[r²SCAN] FePr2BaS5 (I4/mcm, #140): rigidity modulus = 37.3 GPa, Young modulus = 94.0 GPa, ν = 0.26, crystal density = 4.95 g/cm³, bulk modulus = 65.4 GPa, universal anisotropy index A^U = 0.05
[r2SCAN+rVV10] ZnSnSb2 (I-42d): ratio of bulk to shear moduli (K/G) = 1.84, P-wave velocity V_P = 3.89 km/s, v_t = 2.18 km/s, average speed of sound = 2.43 km/s, T_D = 230 K, minimum lattice thermal conductivity = 0.46 W/m·K [lab value: longitudinal speed of sound 4.028 km/s (polycrystal, 295 K, ultrasonic pulse echo), transverse speed of sound 2.3 km/s (corrected for porosity, at room temperature, by ultrasonic pulse echo, on a sintered polycrystal of 85% density), mean speed of sound 2.558 km/s (polycrystal, 295 K, Debye average of pulse-echo speeds extrapolated to zero porosity), Debye temperature 243 K (polycrystal, from elastic constants, from pulse-echo speeds of sound extrapolated to zero porosity)]
[r²SCAN] Ag2PtLa8 (C2/m, #12): elastic constant C11 = 58.7 GPa, elastic constant C12 = 27.5 GPa, elastic constant C13 = 30.1 GPa, elastic constant C22 = 55.8 GPa, elastic constant C23 = 34.5 GPa, elastic constant C33 = 55.0 GPa
[r²SCAN] CoMgLa2Ca (P4/mmm, #123): principal EFG component V_zz at the Co site = -10.7 ×10²¹ V/m², asymmetry parameter of the electric field gradient at Co = 0.00, Co quadrupolar coupling constant C_Q (absolute value) = 109 MHz, highest pure quadrupole resonance frequency of cobalt = 23.3 MHz
[r²SCAN] Sn2PdRhBa (I-4m2, #119): real part of the dielectric function at 633 nm = -0.56, imaginary part of the relative permittivity at 633 nm = 8.0
[r2SCAN+rVV10] VNi2TeSe2 (P2_1/m, #11): number of electrons in occupied 5p states per Te atom = 4.2, Te 5p-band center vs. E_F (occupied states) = -3.44 eV, number of electrons in occupied 4p states per Se atom = 4.5, Se 4p-band center vs. E_F (occupied states) = -3.87 eV
[r²SCAN] Sn4InAg3Ba2 (P-4m2, #115): number of electrons in occupied 5p states per Ba atom = 6.0, Ba 5p-band center vs. E_F (occupied states) = -13.82 eV, number of electrons in occupied 4d states per Ag atom = 9.8, Ag 4d-band center vs. E_F (occupied states) = -4.99 eV, number of electrons in occupied 5s states per In atom = 1.2, In 5s-band center vs. E_F (occupied states) = -6.01 eV
[r²SCAN] Ba2RhIr3Sb4 (P-4m2): magnitude of m_s(Rh) with SOC = 0.32 μ_B, total spin magnetic moment with spin-orbit coupling = 0.58 μB per formula unit
[r2SCAN+rVV10] Cs2Th(SH)2S2 (P-1): principal EFG component V_zz at the Cs site = 5.77 ×10²¹ V/m², asymmetry parameter of the electric field gradient at Cs = 0.25, Cs quadrupolar coupling constant C_Q (absolute value) = 0.479 MHz, highest pure quadrupole resonance frequency of cesium = 0.102 MHz, principal EFG component V_zz at the Th site = -22.7 ×10²¹ V/m², asymmetry parameter of the electric field gradient at Th = 0.70
[r2SCAN+rVV10] YTlLi2Br6 (R3, #146): Li–Br nearest-neighbor distance = 2.67 Å, Y–Br nearest-neighbor distance = 2.80 Å, Tl–Br nearest-neighbor distance = 3.16 Å
[r²SCAN] Ag4SF2 (P2/m): reflectivity (450 nm) = 23 %, reflectivity (550 nm) = 21 %, reflectivity (633 nm) = 21 %, reflectivity (650 nm) = 21 %
[r2SCAN+rVV10] PbSr5Te6 (C2/m, #12): average Bader volume of Sr = 20.6 Å³, average Bader volume of Pb = 28.0 Å³, average Bader volume of Te = 51.5 Å³
[r²SCAN] PdFe4Cr (F-43m, #216): Fe–Fe nearest-neighbor distance = 2.40 Å, Cr–Fe nearest-neighbor distance = 2.81 Å, Fe–Pd nearest-neighbor distance = 2.81 Å
[r2SCAN+rVV10] AuRbCsBr (R3m, #160): number of electrons in occupied 5p states per Cs atom = 6.0, occupied Cs 5p band centre relative to the VBM = -7.38 eV, number of electrons in occupied 4p states per Rb atom = 6.0, occupied Rb 4p band centre relative to the VBM = -9.80 eV, number of electrons in occupied 5d states per Au atom = 10, occupied Au 5d band centre relative to the VBM = -1.09 eV
[r2SCAN+rVV10] NpAu2Br6 (C2/c, #15): magnitude of m_s(Np) with SOC = 2.79 μ_B, total spin magnetic moment with spin-orbit coupling = 2.88 μB per formula unit
[r²SCAN] AuTi2N MAX phase: calculated VBM–CBM gap = 0.00 eV
[r²SCAN] Co2SbTe3 (Pm, #6): total spin magnetic moment with spin-orbit coupling = 1.01 μB per formula unit
[r2SCAN+U+rVV10] Mn3NaCs4Br12 (Im-3m, #229): magnetic moment on the manganese atom = 4.38 μ_B
[r²SCAN] Al3CrY3Ge2 (P-62m, #189): ΔH_f = -0.69 eV per atom
[r2SCAN+rVV10] La6P3Se2S (C2/m, #12) (remark: metallic, and in good metals electrons carry most of the heat): ratio of bulk to shear moduli (K/G) = 1.76, P-wave velocity V_P = 4.95 km/s, v_t = 2.81 km/s, average speed of sound = 3.13 km/s, T_D = 309 K, minimum lattice thermal conductivity = 0.65 W/m·K
[r²SCAN] Al3PtSc2 (R-3m, #166): elastic constant C11 = 216 GPa, elastic constant C12 = 62.9 GPa, elastic constant C13 = 71.6 GPa, elastic constant C33 = 250 GPa, elastic constant C44 = 78.3 GPa, elastic constant C14 = 2.9 GPa
[r2SCAN+rVV10] SrRa2N2 (P-3m1, #164): ε_2^inter(3 eV) = 12, ε_2^inter(5 eV) = 3.8
[r²SCAN] Rh2Ni3Y (Cmmm, #65): free-carrier plasma energy without interband screening = 4.52 eV, unscreened plasma energy (minimum over polarisation directions) = 4.14 eV, energy of the lowest-lying plasmon = 9.26 eV, localized surface plasmon resonance quality factor −ε_1/ε_2 at 633 nm = 0.42, solar absorptance at zero transmittance = 31 %, visible transmittance T_vis at a film thickness of 10 nm = 19 %
[r²SCAN] Re3B (Cmcm, #63): ⟨q_Bader⟩(Re) = 0.20 e, ⟨q_Bader⟩(B) = -0.59 e